Computed values

When a neutral sulfur interstitial in SrS2 (C2/c, no. 15) (24-atom cell) is calculated with r2SCAN meta-GGA, the greatest distance moved by any host atom is 0.478 Å.

When the (100) face of Ca2MgS3 (Immm, no. 71) (11.6 Å film) is calculated with rMS-RPBEl (remark: doubtful: it includes the strain energy of another functional's geometry), the γ_surf is 0.84 J m-2.

We ran DFT (PBEsol) on LaLuRh5B4 (Fmm2, no. 42) and found that its enthalpy of formation is -0.70 eV/atom.

When lithium substituting for platinum in Pt2B (P63/mmc, no. 194) (6.25% Li) is calculated with HSE06 hybrid DFT, the electronic density of states near the Fermi level (within about 0.4 eV) is 0.344 states/eV per atom.

We ran mBEEF on a nanosheet of InNbO3 (R-3, no. 148) (2 layers) and found that its ionization potential is 4.58 eV.

We ran OFR2 on RuIr3 (Pm-3m, no. 221) and found that its electronic density of states near the Fermi level (within about 0.2 eV) is 0.953 states/eV per atom and its mean Fermi speed is 6.562 10⁵ m/s.

When a neutral tellurium monovacancy (site 1 of 6) in Mg2Cd5STe6 (Cm, no. 8) (28-atom cell, from the pure elements) is calculated with DFT (PBEsol), the energy of formation is 2.62 eV.

When lead substituting for gallium in Cr6GaGe (Pm-3, no. 200) (1 in 4) is calculated with r2SCAN+SOC (remark: doubtful: it includes the strain energy of another functional's geometry), the substitutional energy is 3.10 eV.

We ran DFT-LDA on the (101) surface of Ti4IrRh (P4/mmm) (5.8 Å film) and found that its electronic density of states near the Fermi level (within about 0.2 eV) is 1.092 states/eV per atom.

When a neutral gallium monovacancy (site 2 of 2) in InGa2B2Sb5 (Cm, no. 8) (30-atom cell, from the pure elements) is calculated with N12 (remark: doubtful: it includes the strain energy of another functional's geometry), the energy of formation is 1.09 eV.

We ran HISS on TaRuFeAl (F-43m) and found that its computed band-gap energy is 1.56 eV.

We ran DFT (PBEsol) on Li3BaNb4O12 (Im-3, no. 204) and found that its electronic density of states near the Fermi level (within about 0.4 eV) is 0.138 states/eV per atom.

When ScInSi2O7 (Imma, no. 74) is calculated with SevenNet-0 (machine-learned potential), the enthalpy of formation is -2.62 eV/atom.

We ran DFT (PBEsol) on tin substituting for antimony in GaSb (1 in 16) (remark: doubtful) and found that its substitutional energy is 0.42 eV.

We ran r2SCAN+D3(BJ) on a neutral interstitial fluorine atom in FrRb2Ag3As2 (R-3m, no. 166) (32-atom cell, from the pure elements) (remark: doubtful) and found that its energy of formation is -2.87 eV.

When the (110) face of BaRuCoO5 (C2/c, no. 15) (10.4 Å film) is calculated with r2SCAN meta-GGA (remark: doubtful), the maximum atom-resolved spin moment is 2.677 Bohr magnetons.

When Sc4RhPt2Zn (R-3m) is calculated with PET-MAD-S 1.6 (machine-learned potential), the bulk modulus B is 123 GPa.

When Rh substituting for Ir in Cs3IrO4 (I4/mmm) (1 in 4) is calculated with DFT (PBEsol), the total magnetization of the cell is 8 Bohr magnetons and the maximum atom-resolved spin moment is 0.950 Bohr magnetons.

When Cr3Si-type V3Ge is calculated with HSE06 hybrid DFT, the computed band-gap energy is 0.00 eV. Experimentally, it has a band gap of 0 eV (A15, a metal, no gap).

When the (010) surface of Cs2Li3Br5 (C2/m) (8.7 Å film) is calculated with DFT (PBEsol), the ionization potential is 6.07 eV.

We ran HSE12s on the (10-10) surface of BaGdO3 (R-3c) (7.1 Å film) (remark: doubtful: this k-mesh is coarse for a metal) and found that its ionization potential is 5.14 eV.

We ran r2SCAN meta-GGA on PrCu2Sn2 (P4/nmm) and found that its magnetization M is 0.49 μB/atom.

When a sheet of AlB3N2P2 (Cm) (1 layer) is calculated with HSE12 (remark: doubtful), the conduction band minimum below the vacuum level is 3.17 eV.

When a neutral zirconium monovacancy in LaZrGe (P4/nmm, no. 129) (24-atom cell) is calculated with HSE06 hybrid DFT, the electronic density of states near the Fermi level (within about 0.4 eV) is 0.892 states/eV per atom.

When HfPo (P63/mmc) is calculated with r2SCAN+SOC, the electronic density of states near the Fermi level (within about 0.4 eV) is 0.387 states/eV per atom.

We ran PET-OMat-S (machine-learned potential) on the (110) face of MgZr3Co2 (P4/mmm, no. 123) (6.5 Å film) and found that its γ_surf is 1.11 J m-2.

When the (010) face of PdNi3 (C2/m, no. 12) (3.9 Å film) is calculated with MEAM (force field), the γ_surf is 1.78 J m-2.

When the (100) face of Sc4GeO8 (C2/m, no. 12) (5.0 Å film) is calculated with r2SCAN+D3(BJ)-ATM, the computed band-gap energy is 3.33 eV.

When the (101) face of Ta4MnSi (P4/mcc, no. 124) (3.9 Å film) is calculated with DFT (PBEsol), the γ_surf is 2.71 J m-2.

When Ba7F12Cl2 (P-6, no. 174) is calculated with r2SCAN meta-GGA, the cell parameter a is 10.64 Å and the unit cell dimension c is 4.167 Å. When it is measured, a = 10.635, c = 4.175 Å (single crystal, 294 K, single-crystal X-ray diffraction).

We ran r2SCAN meta-GGA on aluminum substituting for gallium in Ag2GaGeTe4 (I-4, no. 82) (1 in 4) and found that its cell parameter a is 6.407 Å, its unit cell dimension c is 12.41 Å, its average bond length at the dopant site (4 nearest neighbors) is 2.637 Å and its volumetric strain based on volume per atom is -0.072 %.

When a neutral zinc monovacancy (4-fold site) in Zn2TiO4 (Imma, no. 74) (28-atom cell, from the pure elements) is calculated with r2SCAN meta-GGA, the energy of formation is 5.96 eV.